First-principles data

AsLaPt (I4$_{1}$md) was studied in rev-vdW-DF2, where its density of states N(E) averaged over approximately E$_{F}$ ± 0.2 eV equals 0.493 states/eV per atom.
Within DFT-HSE06, LaAuPdGe2 (I-4m2) is found to have a density of states N(E) averaged over approximately E$_{F}$ ± 0.2 eV of 0.298 states/eV per atom.
rubidium hafnium chloride (R$\bar{3}$) was studied in LDA (VWN), where its calculated E$_{g}$ equals 3.91 eV.
α-silver aluminum oxide (under biaxial strain of +2.4% in the (10$\bar{1}$0) plane, other dimensions fixed) was studied in r2SCAN+D4, where its strain energy equals 17.81 meV/atom and its mean in-plane stress σ$_{∥}$ (positive = tensile) equals 10.22 GPa.
Ag$_{3}$Ti$_{5}$ (P$\bar{4}$m2) was studied in DFT-PBEsol, where its transverse acoustic velocity v$_{T}$ in polycrystalline form equals 2.726 km/s and its Θ$_{D}$ (elastic) equals 358.3 K.
PtS$_{2}$Se$_{2}$Sn (C2/m) (uniaxial strain ∥ [001]: -1.6%) was studied in r2SCAN+D3(BJ), where its maximum distance from S to its first-shell neighbors equals 2.546 Å and its average transverse strain equals 0.540 %.
Within DFT-HSE06, CuMgSc$_{2}$ (P4/mmm) is found to have a Θ$_{D}$ (elastic) of 406.7 K.
Ca$_{2}$GeSnZn$_{2}$ (P$\bar{6}$m2) was studied in DFT-PBEsol, where its elastic stiffness constant C$_{33}$ equals 39.98 GPa, its elastic stiffness constant C$_{44}$ equals 40.44 GPa, its Poisson's ratio (Hill) equals 0.203, its polycrystalline P-wave velocity equals 4.350 km/s, its transverse acoustic velocity v$_{T}$ in polycrystalline form equals 2.655 km/s and its Θ$_{D}$ (elastic) equals 310.3 K.
scandium(III) oxide (C2/m) was studied in MACE-MPA-0 (machine-learned potential), where its average volume per atom equals 12.4 Å^3/atom. In experiments on Sc2O3 (Ia-3), the volume is 11.89 Å³/atom (296 K, diffraction).
Within LAK, hafnium monosulfide (I4$_{1}$md) is found to have a calculated E$_{g}$ (direct) of 0.297 eV.
AlMoNi$_{2}$ (P6$_{3}$/mmc) was studied in DFT-HSE06 (remark: doubtful: it includes the strain energy of another functional's geometry), where its formation energy per atom equals -0.12 eV per atom.
Ag$_{2}$Pd$_{3}$PtS$_{6}$ (P$\bar{3}$m1) was studied in DFT-HSE06, where its lattice parameter a equals 6.995 Å, its lattice constant c equals 5.344 Å, its ρ$_{calc}$ equals 6.764 g/cc, its mean NN distance equals 2.418 Å, its shortest bond length from S to its first coordination sphere equals 2.320 Å and its maximum distance from S to its first-shell neighbors equals 2.397 Å.
Cs2MgSiTe4 (I-42m) was studied in DFT-PBEsol, where its Θ$_{D}$ (elastic) equals 134.0 K.
Within DFT-r2SCAN, IrO$_{5}$W (Amm2) (remark: without LO-TO splitting) is found to have a highest phonon wavenumber at q = 0 (without LO–TO splitting) of 946 cm-1.
La$_{3}$SnZn$_{2}$ (P4/mmm) (cell parameters taken from La$_{3}$Zn$_{2}$Al) was studied in DFT-r2SCAN, where its c-axis resistivity–mean free path product equals 20.05 10⁻¹⁶ Ω m².
high-temperature hexagonal barium monoaluminate was studied in rigid-ion Morse (force field), where its softest optical mode frequency at q = 0 (negative if unstable) equals 52.97 cm-1.
Within optB88-vdW, Ba2AlTaO6 (Fm-3m) (remark: doubtful: it includes the strain energy of another functional's geometry) is found to have a formation energy per atom of -3.39 eV per atom.
Au$_{3}$Nb (P4/nmm) (cell parameters taken from VAu$_{3}$) was studied in DFT-PBEsol, where its softest optical mode frequency at q = 0 (negative if unstable) equals -203.2 cm-1.
Ba$_{2}$GeO$_{6}$Zr (P4/mmm) was studied in MACE-MPA-0 (machine-learned potential), where its G$_{VRH}$ equals 91.19 GPa, its E$_{VRH}$ equals 226.0 GPa, its elastic stiffness constant C$_{11}$ equals 252.1 GPa, its elastic stiffness constant C$_{12}$ equals 78.43 GPa, its elastic stiffness constant C$_{13}$ equals 89.69 GPa and its elastic stiffness constant C$_{33}$ equals 282.9 GPa.
Within DFT-HSE06, N$_{3}$TaV$_{2}$ (P4/mmm) is found to have a density of states N(E) averaged over approximately E$_{F}$ ± 0.2 eV of 0.451 states/eV per atom, a G$_{VRH}$ of 100.2 GPa, an E$_{VRH}$ of 270.6 GPa, an elastic stiffness constant C$_{11}$ of 531.6 GPa, an elastic stiffness constant C$_{12}$ of 186.3 GPa and an elastic stiffness constant C$_{13}$ of 155.3 GPa.
K2InBiI6 (R3) was studied in DFT-PBEsol, where its average volume per atom equals 45.2 Å^3/atom.
Within MACE-MPA-0 (machine-learned potential), Mg3BN3 (P4/mmm) (+2% biaxial strain in the (001) plane) is found to have an average volume per atom of 11.2 Å^3/atom. When unstrained Mg3BN3 (P63/mmc) is measured, the volume is 12.46 Å³/atom (diffraction).
As$_{4}$In$_{5}$P (I$\bar{4}$m2) was studied in SOGGA11, where its bulk modulus B equals 57 GPa.
Within DFT (LDA), HfPtS$_{4}$ (P$\bar{3}$m1) (under biaxial strain of +2% in the (0001) plane, other dimensions fixed) (remark: without LO-TO splitting) is found to have a highest phonon wavenumber at q = 0 (without LO–TO splitting) of 329 cm-1.
AgCl$_{7}$Cs$_{2}$ (I4/mmm) was studied in DFT (LDA) (remark: doubtful), where its hole effective mass m$_{h}$* harmonically averaged over directions equals 0.487 m0.
Within HISS, Al$_{4}$NSb$_{3}$ (Cm) is found to have a calculated E$_{g}$ of 0.00 eV.
CaCl$_{2}$I$_{2}$Rb$_{2}$ (I4/mmm) (under biaxial strain of +2% in the (001) plane, other dimensions fixed) was studied in DFT (LDA), where its strain energy equals 5.141 meV/atom and its mean in-plane stress σ$_{∥}$ (positive = tensile) equals 1.110 GPa.
Within rVV10, AsSb$_{3}$Se$_{3}$Te$_{3}$ (Pm) is found to have an average volume per atom of 30.4 Å^3/atom.
Hf$_{4}$RhZn (P4/mmm) was studied in MACE-MPA-0 (machine-learned potential) (remark: without LO-TO splitting), where its highest phonon wavenumber at q = 0 (without LO–TO splitting) equals 161 cm-1.
InMg (P4/mmm) was studied in DFT-r2SCAN, where its average volume per atom equals 22.7 Å^3/atom. In experiments on InMg (P4/mmm), the volume is 23.03 Å³/atom (diffraction).
Within DFT-r2SCAN, CsScC2S6 (R-3) is found to have an electron effective mass of 0.75 m0.
Within DFT-PBEsol, CaSc2Cu3 (P4/mmm) is found to have an elastic stiffness constant C$_{33}$ of 125.4 GPa, an elastic stiffness constant C$_{44}$ of 34.76 GPa, a Poisson's ratio (Hill) of 0.294, a polycrystalline P-wave velocity of 4.928 km/s, a transverse acoustic velocity v$_{T}$ in polycrystalline form of 2.661 km/s and a Θ$_{D}$ (elastic) of 337.8 K.